Task: estimate the HSE06 with spin-orbit coupling result for CFLa in No. 12.
Answer: theoretical band gap 0.00 eV

Task: estimate the r²SCAN result for AgAlS2 in P3m1.
Answer: theoretical band gap 2.32 eV
When AgAlS2 (I-42d) is measured, the band gap is 3.13 eV (single crystal, room-temperature gap).

Task: estimate the HSE06 result for Y3MnO7 in C2221.
Answer: theoretical band gap 1.87 eV

Task: estimate the HSE06 result for LiO6TaTe in No. 163.
Answer: theoretical band gap 4.02 eV

Task: estimate the HSE06 result for Cd5Ga2Se8 in No. 119.
Answer: theoretical band gap 1.78 eV

Task: estimate the DD-r2SCANH with spin-orbit coupling result for tetragonal TlInTe2 in I4/mcm.
Answer: theoretical band gap 1.19 eV
Experimentally, it has a band gap of 0.86 eV (indirect).

Task: estimate the r2SCAN+rVV10 result for layered perovskite O4Sr2Ti.
Answer: theoretical band gap 2.43 eV
Measurements on it find a band gap of 3.46 eV (K2MgF4-type layered perovskite, powder, diffuse reflectance spectroscopy).

Q: What does GW (G0W0 from r2SCAN) give for Si2(CN2)N2 in Aea2?
A: The theoretical band gap is 7.21 eV.

Q: What does G0W0 with spin-orbit coupling give for InO in No. 139?
A: The theoretical band gap is 2.01 eV.

Task: estimate the HSE06 result for F16Mn7 in No. 12.
Answer: theoretical band gap 1.22 eV

Q: What does HSE06 give for Ag2HfF7 in C2/c?
A: The theoretical band gap is 0.75 eV.

Task: estimate the r²SCAN result for FeGa4Rh5 in No. 166.
Answer: theoretical band gap 0.00 eV

Q: What does an optimally tuned hybrid with spin-orbit coupling give for La2O10RbTaTi2 in No. 99?
A: The theoretical band gap is 4.44 eV.

Q: What does r²SCAN give for CsGeS2Se3Ta in No. 2 (non-spin-polarized)?
A: The theoretical band gap is 1.09 eV.

Task: estimate the HSE06 result for MoN2Y in No. 2.
Answer: theoretical band gap 0.95 eV

Q: What does HSE06 give for Ag2HgSnTe4 in I-4?
A: The theoretical band gap is 0.50 eV.

Task: estimate the r²SCAN result for LaN3Ta in No. 12.
Answer: theoretical band gap 1.16 eV

Q: What does HSE06 give for F6VZr in No. 225?
A: The theoretical band gap is 3.19 eV.

Q: What does G0W0 with spin-orbit coupling give for ordered Mg0.25Zn0.75S in No. 215?
A: The theoretical band gap is 4.00 eV.
In experiments on Mg0.25Zn0.75S (alloy, P63mc), the band gap is 3.95 eV (film, 300 K, optical transmission).

Q: What does r²SCAN give for wurtzite-stannite Ag2GeS4Zn?
A: The theoretical band gap is 1.18 eV.
In experiments on Ag2GeS4Zn (phase not stated), the band gap is 2.5 eV (powder).

Q: What does PBE0 give for BaO4Y2 in No. 62?
A: The theoretical band gap is 5.60 eV.

Task: estimate the G0W0 with spin-orbit coupling result for F6HgMg2 in No. 162.
Answer: theoretical band gap 6.95 eV

Task: estimate the HSE06 result for LiNbO3-type O3SnZn in No. 161.
Answer: theoretical band gap 3.21 eV
As measured, O3SnZn (R3c) has a band gap of 3.4 eV.

Task: estimate the HSE06 result for InSm2Te in No. 63 (remark: 4f levels left out).
Answer: theoretical band gap 0.00 eV